Simulation summary

formula  space group  system  expt.  functional  remark  result
carbon  Fd-3m  -  Poisson's ratio 0.07 (diamond, CVD), Knoop hardness 103 GPa (diamond), longitudinal speed of sound 18000 m/s (diamond, average value), transverse speed of sound 12.8 km/s (diamond), Debye temperature 1860 K (diamond, 3-layer polytype, calorimetric, fitted where Cm = half of 3R)  r2SCAN  -  ν<sub>H</sub> 0.071; Vickers hardness predicted by an empirical model 82.73 GPa; isotropic aggregate V<sub>P</sub> 18.33 km/s; S-wave velocity of the polycrystalline material 12.46 km/s; Debye temperature from elastic constants 2271 K
BaCuCrF7  C2  -  -  PBE+U  -  magnetic moment 0.20 μ_B/atom
KMn<sub>4</sub>O<sub>5</sub>F  P-4m2  -  -  PBE+U  -  cell volume per atom 12.7 Å³ per atom
TiRuO4  P21/c  +3% biaxial strain in the (010) plane  -  PBE  -  magnetic moment 0.08 μ_B/atom
niobium phosphide  P-6m2  -2.25% (10-10) biaxial strain  -  optB88-vdW  -  cell volume per atom 15.9 Å³ per atom
Cd<sub>3</sub>Se<sub>2</sub>Te  P-3m1  -  -  r2SCAN  -  calculated band-gap energy 0.00 eV
SrBeO2  Cmcm  -  -  HSE06  -  calculated band-gap energy 5.22 eV
K<sub>2</sub>Sb<sub>2</sub>Al<sub>2</sub>O<sub>7</sub>  P-3m1  -  -  HSE06@PBE  -  calculated min. direct gap 4.765 eV
CdI2-type hafnium diselenide  -  biaxially strained by -3% in the (0001) plane, cell otherwise fixed  -  PET-MAD-S 1.6+D3(BJ) (machine-learned potential)  -  energy relative to the unstrained structure 20.84 meV/atom; direction-averaged in-plane stress σ<sub>ip</sub> (positive for tension) -4.749 GPa
Cs<sub>3</sub>TaNb<sub>2</sub>O<sub>9</sub>  P4mm  -  -  rSCAN  -  direction-averaged hole mass m<sub>h</sub> (harmonic mean) 1.592 m_0
Y<sub>3</sub>ScCu<sub>4</sub>  Im-3m  -3% (001) biaxial strain  -  r2SCAN  -  near-Fermi-level density of states (DOS, window half-width ≈ 0.2 eV) 0.564 states/eV per atom; direction-averaged in-plane stress σ<sub>ip</sub> (positive for tension) -3.706 GPa
HgZnTe2  P-4m2  -  -  PET-OMat-S (machine-learned potential)  -  minimum optical phonon frequency ω<sub>min</sub> at the Γ point (imaginary modes negative) 31.85 cm^-1
NbZr<sub>3</sub>O<sub>8</sub>  P-4m2  under an applied pressure of 3 GPa  -  PBEsol  -  relative volume variation -1.484 %
Ni<sub>3</sub>Sn<sub>2</sub>Bi<sub>2</sub>  Cm  -3% (010) biaxial strain  -  PBEsol  -  energy relative to the unstrained structure 17.63 meV/atom; direction-averaged in-plane stress σ<sub>ip</sub> (positive for tension) -5.202 GPa
α-zirconium  P6<sub>3</sub>/mmc  -  volume 23.28 Å³/atom (diffraction)  r2SCAN  -  cell volume per atom 23.5 Å³ per atom
Ge<sub>3</sub>Si<sub>5</sub>  Amm2  -  -  r2SCAN  without LO-TO splitting  maximum zone-center phonon frequency (no LO-TO splitting) 485 cm^-1